Simulation summary

Task: estimate the HSE result for NaBa4Sb3O12 [Im-3m].
Answer: cell volume per atom 14 Å^3/atom
Experimentally, it has a volume of 14.18 Å³/atom (298 K, diffraction).